DFT results

According to DFT-r2SCAN, orthorhombic ordered Hf0.25Zr0.5Ti0.25N (space group Pmm2) has a density of states within about 0.4 eV of the Fermi energy of 0.283 states/eV per atom.

According to vdW-DF, Ni2InSb (space group Pmn21) (remark: doubtful: it relaxed to a cell whose proportions differ from the given one's by over 8%) has a density of states within about 0.2 eV of the Fermi energy of 0.418 states/eV per atom.

At the DFT-PBE level, BC8 germanium shows a computed electronic band gap of 0.00 eV.

At the DFT-r2SCAN level, cubic KNaSe (space group F-43m) shows a modulus of rigidity (Hill average) of 7.61 GPa and a Young's modulus E in the Hill approximation of 20.33 GPa.

According to rSCAN, the (100) facet of orthorhombic ordered Ge0.5Si0.5O2 (space group Cmmm) (t_film = 9.2 Å) has a computed electronic band gap of 2.93 eV.

According to r2SCAN+D3(BJ), monoclinic Bi2InSbS6 (space group Cm) has a volume per atom of 24.7 Å3/atom.

According to PBE+D2, the (10-10) surface of MoCrC2 (space group P-3m1) (4.9 Å film) (remark: doubtful) has an E_vac − E_F of 4.55 eV.

According to vdW-DF-cx, rock-salt zinc oxide (space group Fm-3m) has a volume per atom of 9.9 Å3/atom. In experiments on ZnO (P63mc), the volume is 11.90 Å³/atom (293 K, diffraction).

At the DFT-PBE level, the (100) facet of tetragonal zirconia (t_film = 5.4 Å) shows an EA of 2.31 eV. In the lab, ZrO2 (phase not stated) shows an electron affinity of 2.5 eV.

According to DFT-PBE, trigonal NbW2MoS8 (space group P3m1) (remark: doubtful) has a density of states within about 0.4 eV of the Fermi energy of 0.184 states/eV per atom.

According to DFT-PBE, the (100) facet of monoclinic ordered NbAs1.5P0.5 (space group C2/m) (t_film = 13.8 Å) has an average nearest-neighbour interatomic distance of 2.625 Å, a geometric slab thickness excluding atomic radii of 12.19 Å and a separation of the closest pair of atoms of 2.522 Å.

According to r2SCAN+D3(BJ), a two-dimensional crystal of 3R-tungsten disulfide (2 layers thick) has a computed lowest direct band-gap energy E_dir of 1.912 eV. Measurements on bulk WS2 (3R, R3m) find a smallest direct gap of 2.06 eV (77 K, A exciton transition energy, exciton binding not added).

At the DFT (LDA) level, hexagonal titanium aluminide (space group P-6m2) shows a density of states within about 0.2 eV of the Fermi energy of 1.259 states/eV per atom and a Fermi-surface average of v_F of 2.916 10⁵ m/s.

According to DFT-PBEsol, a (101)-cut slab of Hf2Ge (around 8 angstroms thick, outermost hafnium swapped out for lithium) has a density of states within about 0.2 eV of the Fermi energy of 0.793 states/eV per atom.

According to revPBE, the (10-10) facet of wurtzite gallium antimonide (space group P6_3mc) (t_film = 15.2 Å) has a computed electronic band gap of 0.55 eV. As measured, GaSb (P63mc) has a band gap of 0.84 eV (nanostructure, monochromated valence EELS onset).

According to SevenNet-l3i5 (machine-learned potential), a neutral Be-on-S antisite (BeS) (site 1 of 3) in rhombohedral CdBe4S3Se2 (space group R3m) (40-site supercell, all Δμ = 0 relative to the elemental phases) has a formation energy of 4.43 eV.

According to DFT-r2SCAN, rhombohedral ordered Sc0.5Al0.5N (space group R3m) has a computed widest band gap in the vicinity of the Fermi level of 3.421 eV and a computed energy gap between occupied and unoccupied states of 3.421 eV.

At the DFT-r2SCAN level, the (10-10) surface of Ta2NbC3 (space group P-3m1) (5.5 Å film) shows an E_vac − E_F of 4.25 eV.

According to DFT-HSE06, the (11-20) surface of Al2PAs (space group P3m1) (5.9 Å film) has a computed electronic band gap of 1.76 eV.

At the DFT-PBEsol level, the (110) facet of triclinic Li9Al4 (space group P-1) (t_film = 8.7 Å) (remark: doubtful: it includes the strain energy of another functional's geometry) shows a surface energy per unit area of 0.98 J/m².

At the PET-OMat-S (machine-learned potential) level, the (10-10) facet of hexagonal manganese bismuth (space group P6_3/mmc) (t_film = 3.7 Å) shows a surface energy per unit area of 0.61 J/m².

According to DFT-PBEsol, the (010) facet of monoclinic RuCoNi (space group P2_1/m) (t_film = 6.4 Å) has an E_vac − E_F of 4.63 eV.

According to PBEsol+D3(BJ), the (110) facet of niningerite (magnesium sulfide) (t_film = 14.6 Å) has an E_vac − E_VBM of 4.84 eV.

According to DFT-PBEsol, a substitutional Ti impurity at the Ga site (TiGa) in monoclinic ordered YGa0.5Al0.5N2 (space group P2/m) (1 in every 4 substituted) has an a-axis lattice constant of 5.442 Å, a cell parameter along the b axis of 3.230 Å, a unit-cell edge length c of 5.554 Å, an average distance from the impurity site to the 6 nearest atoms of 2.152 Å and a relative change in volume per atom of -0.432 %.

At the SCAN level, ilmenite-type lithium metaarsenate shows a volume per atom of 9.4 Å3/atom. In experiments on it, the volume is 9.48 Å³/atom (diffraction).

At the DFT-PBEsol level, monoclinic ordered Si0.5Sn0.5 (space group Cm) shows an a-axis lattice constant of 13.98 Å, a cell parameter along the b axis of 4.195 Å, a unit-cell edge length c of 5.997 Å, a ρ of 4.585 g/cm^3, an average nearest-neighbour interatomic distance of 2.484 Å and a lattice parameter β (conventional cell) of 114.9 deg.

At the SCAN level, hexagonal YCo3B2 (space group P6/mmm) shows a density of states within about 0.4 eV of the Fermi energy of 0.523 states/eV per atom.

At the DFT-PBEsol level, the (10-10) surface of wurtzite ZnS (space group P63mc) (9.8 Å film) shows an average nearest-neighbour interatomic distance of 2.265 Å, a geometric slab thickness excluding atomic radii of 7.998 Å and a separation of the closest pair of atoms of 2.199 Å.

At the DFT-PBEsol level, a substitutional S impurity at the Cl site (SCl) in rhombohedral Cd2PCl (space group R3m) (+2.4% biaxial strain in the (0001) plane (indexed on the ordered cell), 1 in 7) shows a computed energy gap between occupied and unoccupied states of 0.000 eV and a computed widest band gap in the vicinity of the Fermi level of 0.489 eV.

According to SevenNet-0 (machine-learned potential), monoclinic Hf2Zr2TiAlN6 (space group C2) has an isotropic aggregate V_S of 3.703 km/s and a Debye temperature Θ_D from the average sound velocity of 550.2 K.

According to DFT-PBE, cubic SrPbRuFeO6 (space group F-43m) (remark: doubtful) has a net magnetic moment μ of 0.69 μ_B/atom.

According to DFT-PBEsol, a two-dimensional crystal of tungsten sulfoselenide (remark: doubtful) has an E_vac − E_VBM of 5.50 eV.